{"compound": "beta-selenium(IV) chloride", "method": "r2SCAN+rVV10", "formation energy [eV/atom]": -0.52, "observed": "formation enthalpy -183 kJ/mol (298 K)"}
{"compound": "Cs2Ag2TiS4", "space_group": "P42/mcm", "method": "revPBE", "lattice constant a [Å]": 6.212, "lattice constant c [Å]": 14.357, "observed": "a = 6.024, c = 13.566 Å (153 K, X-ray diffraction)"}
{"compound": "Tl2Hg3S4", "space_group": "C2/c, #15", "method": "BLYP", "remark": "it relaxed far from the starting structure", "computed least direct gap [eV]": 1.97}
{"compound": "zinc-blende aluminium antimonide", "method": "HSE06+D3", "computed least direct gap [eV]": 2.61, "observed": "smallest direct gap 2.3 eV (zincblende, 295 K, critical point E0, electroreflectance)"}
{"compound": "Ruddlesden–Popper Sr3Ti2O7", "space_group": "I4/mmm, #139", "method": "r2SCAN", "lattice constant c [Å]": 20.342, "observed": "a = 3.9, c = 20.38 Å (Sr3Ti2O7 type)"}
{"compound": "Hg3Se2Br2", "space_group": "C2/m, #12", "system": "r2SCAN+rVV10 optimized structure", "method": "G0W0 from r2SCAN, plus r2SCAN's shift by spin-orbit coupling", "computed band gap [eV]": 2.65, "observed": "band gap 2.22 eV (direct)"}
{"compound": "Mn5Si3-type Zr5Si3", "space_group": "P63/mcm, #193", "method": "MACE-MPA-0 (a learned potential that was trained on PBE), at its own relaxed structure and not DFT's", "formation energy [eV/atom]": -0.81, "observed": "formation enthalpy -613 kJ/mol"}
{"compound": "full-Heusler Ru2TiSn", "method": "vdW-DF2", "volume [Å³/atom]": 16.7}
{"compound": "Cr (chromium metal)", "space_group": "Im-3m, #229", "method": "revTPSS", "spin moment of Cr [μB]": 1.15, "observed": "ordered moment 0.6 μB (for Cr, bulk)"}
{"compound": "vacancy-ordered double perovskite cesium hexaiodostannate(IV)", "method": "HSE06", "computed least direct gap [eV]": 1.17}
{"compound": "C40 vanadium disilicide", "method": "r2SCAN", "spin moment of V [μB]": 0.22}
{"compound": "magnetite (ferrosoferric oxide)", "space_group": "Fd-3m, #227", "method": "PBEsol", "remark": "the same as without the splitting, since it is a metal in PBEsol", "highest phonon at Γ with LO-TO splitting [cm⁻¹]": 624}
{"compound": "C15 GdFe2", "method": "MACE-MPA-0 (a learned potential that was trained on PBE), at its own relaxed structure and not DFT's", "volume [Å³/atom]": 16.3}
{"compound": "spinel CdCr2O4", "space_group": "Fd-3m", "method": "HSEsol", "remark": "the highest polar mode's", "TO phonon at Γ [cm⁻¹]": 620}
{"compound": "3C-carborundum", "space_group": "F-43m, #216", "system": "r2SCAN+rVV10 optimized structure", "method": "r2SCAN", "remark": "of the electrons alone, at long wavelengths", "refractive index": 2.55, "birefringence": 0.000, "observed": "refractive index 2.65 (cubic, at 589 nm); SiC (phase not stated): size of the birefringence 0.043 (single crystal, at 589 nm)"}
{"compound": "CuF (cuprous fluoride)", "space_group": "F-43m, #216", "method": "LAK", "formation energy [eV/atom]": -1.20}
{"compound": "rhombohedral CsGeCl3", "space_group": "R3m", "system": "on the r2SCAN+rVV10 structure", "method": "DD-RSH-CAM with spin-orbit coupling", "computed least direct gap [eV]": 3.18}
{"compound": "AlH3 (aluminium hydride)", "space_group": "R-3c, #167", "method": "SCAN", "volume [Å³/atom]": 8.2, "observed": "AlH3 (Pnnm): volume 9.52 Å³/atom (293 K, diffraction)"}
{"compound": "orthorhombic zinc monoarsenide", "method": "r2SCAN+D4", "formation energy [eV/atom]": -0.20}
{"compound": "BN", "space_group": "F-43m", "method": "HSEsol", "electronic permittivity": 4.40, "observed": "electronic permittivity 4.46"}
{"compound": "titanite-type CaSi2O5", "space_group": "C2/c", "method": "PBE0", "elastic constant C33 [GPa]": 378, "elastic constant C44 [GPa]": 36.1, "elastic constant C66 [GPa]": 98.6}
{"compound": "Rh2VSn", "space_group": "I4/mmm, #139", "method": "BEEF-vdW", "lattice constant a [Å]": 4.113, "lattice constant c [Å]": 7.387, "observed": "a = 4.062, c = 7.291 Å (tetragonally distorted Heusler)"}
{"compound": "body-centered cubic silver(I) phosphate", "method": "vdW-DF3-opt2", "volume [Å³/atom]": 13.7, "observed": "volume 13.68 Å³/atom (diffraction)"}
{"compound": "inverse spinel NFO", "space_group": "Imma, #74", "method": "BLYP", "lattice constant a [Å]": 5.959, "lattice constant b [Å]": 5.993, "lattice constant c [Å]": 8.386}